crystal, symmetry, method, result, experiment
Ba2TiTaO6, P4/mmm, PBE, volumetric mass density 7.343 g/cm³; avg. NN distance rNN 2.184 Å; unit-cell parameter a 4.073 Å; unit cell dimension c 8.172 Å; average nearest-neighbor distance at the 6-coordinate Ti site 2.048 Å, -
K4CdP2, R-3m, PBE, volumetric mass density 2.127 g/cm³; avg. NN distance rNN 2.937 Å; unit-cell parameter a 5.723 Å; unit cell dimension c 27.31 Å; average nearest-neighbor distance at the 2-coordinate Cd site 2.422 Å, "a = 5.681 Å (single crystal, single-crystal X-ray diffraction)"
Bi4S3Te3, C2/m, PBE+D3(BJ), volumetric mass density 7.197 g/cm³; avg. NN distance rNN 2.861 Å; unit-cell parameter a 20.33 Å; unit-cell parameter b 4.189 Å; unit cell dimension c 7.148 Å; β (conventional cell) 94.44 °, -
ZnAl2Se4, I-42m, PBE, volumetric mass density 4.186 g/cm³; avg. NN distance rNN 2.442 Å; unit-cell parameter a 5.493 Å; unit cell dimension c 11.44 Å; average nearest-neighbor distance at the 4-coordinate Al site 2.434 Å, "ZnAl2Se4 (I-4): density = 4.37 g/cm³ (direct experimental density, not x-ray)"